First-principles data

Q: What does r2SCAN meta-GGA give for rhombohedral In<sub>2</sub>Al<sub>5</sub>As<sub>6</sub>Sb [R3m]?
A: The cell volume per atom is 25 Å3/atom.

Task: estimate the BEEF-vdW result for tetragonal potassium manganese selenide (KMnSe<sub>2</sub>) [I-4m2].
Answer: cell volume per atom 28 Å3/atom

Q: What does WC give for rhombohedral cesium hexafluoroosmate(V) (CsOsF<sub>6</sub>) [R-3m]?
A: The cell volume per atom is 19 Å3/atom.

Task: estimate the PET-OMat-S (machine-learned potential) result for β1-Cu<sub>3</sub>Al (-1.5% uniaxial strain along [111]).
Answer: cell volume per atom 12 Å3/atom

In the lab, AlAs (F-43m) shows a volume of 22.67 Å³/atom (diffraction).
Q: What does AFQMC give for aluminum arsenide (AlAs)?
A: The cell volume per atom is 23 Å3/atom.

Task: estimate the HSE06 hybrid DFT result for hexagonal intermetallic Y<sub>3</sub>RhAl<sub>3</sub>Sn<sub>2</sub> [P-62m].
Answer: cell volume per atom 22 Å3/atom

Task: estimate the r²SCAN+D3(BJ)-ATM+SOC result for hexagonal titanium copper gallium nitride (Ti<sub>4</sub>CuGaN<sub>2</sub>) [P-6m2].
Answer: cell volume per atom 13 Å3/atom

Q: What does PET-OMAD-S (machine-learned potential) give for tetragonal intermetallic Zr<sub>2</sub>Cd [I4/mmm]?
A: The cell volume per atom is 21 Å3/atom.

Q: What does PET-OMat-S (machine-learned potential) give for tetragonal titanium silicide (Ti<sub>3</sub>Si) [I4/mmm]?
A: The cell volume per atom is 16 Å3/atom.

Task: estimate the DFT-LDA result for trigonal In<sub>4</sub>P<sub>2</sub>BiSb [P3m1].
Answer: cell volume per atom 30 Å3/atom

Q: What does vdW-DF-cx give for tetragonal intermetallic CrNi<sub>2</sub>Pd [P4/mmm]?
A: The cell volume per atom is 12 Å3/atom.

Q: What does r2SCAN meta-GGA give for Sr5CaAg4Hg2 [C2/m]?
A: The cell volume per atom is 29 Å3/atom.